{"compound": "CoPt3", "space_group": "#166", "method": "MEAM (force field)", "volume per atom [Å^3/atom]": 14.4, "measured": "CoPt3 (Pm-3m): volume 14.06 Å³/atom (diffraction)"}
{"compound": "tetragonal yttrium niobate", "method": "SevenNet-l3i5 (machine-learned potential)", "volume per atom [Å^3/atom]": 12.9, "measured": "YNbO4 (C2/c): volume 12.22 Å³/atom (diffraction)"}
{"compound": "WMoRu5Ag", "space_group": "#38", "method": "DFT (PBEsol)", "volume per atom [Å^3/atom]": 14.1}
{"compound": "RbSb", "space_group": "#19", "method": "DFT (PBEsol)", "volume per atom [Å^3/atom]": 41.8, "measured": "volume 42.17 Å³/atom (diffraction)"}
{"compound": "SrPb2B3P3O15", "space_group": "#5", "method": "DFT (r2SCAN)", "volume per atom [Å^3/atom]": 11.8}
{"compound": "BaNi3Ga2", "space_group": "P-1", "method": "SevenNet-l3i5 (machine-learned potential)", "remark": "doubtful", "volume per atom [Å^3/atom]": 19.2}
{"compound": "HfTiMoC2N", "space_group": "#44", "method": "DFT (r2SCAN)", "volume per atom [Å^3/atom]": 10.8}
{"compound": "Cd3HgZnS5", "space_group": "#160", "method": "DFT (r2SCAN)", "volume per atom [Å^3/atom]": 24.3}
{"compound": "Cs2PdBi2", "space_group": "#63", "method": "hybrid DFT (HSE06)", "volume per atom [Å^3/atom]": 42.4}
{"compound": "NaMg2AlS4", "space_group": "#121", "method": "DFT (r2SCAN)", "volume per atom [Å^3/atom]": 22.7}
{"compound": "Y2Ni2Al", "space_group": "Immm", "method": "DFT (PBEsol)", "volume per atom [Å^3/atom]": 18.2}
{"compound": "BaBeAsH", "space_group": "#156", "method": "DFT (r2SCAN)", "volume per atom [Å^3/atom]": 18.5}
{"compound": "ordered Zr1.75Ti0.25Si", "space_group": "#38", "method": "DFT (PBEsol)", "volume per atom [Å^3/atom]": 18.4}
{"compound": "PdAg2GaF6", "space_group": "#2", "method": "DFT (r2SCAN)", "volume per atom [Å^3/atom]": 13.2}
{"compound": "VCr2Mn", "space_group": "#216", "method": "r2SCAN+rVV10", "remark": "doubtful", "volume per atom [Å^3/atom]": 12.9}
{"compound": "K2PtAs2", "space_group": "#63", "method": "DFT (PBEsol)", "volume per atom [Å^3/atom]": 27.3}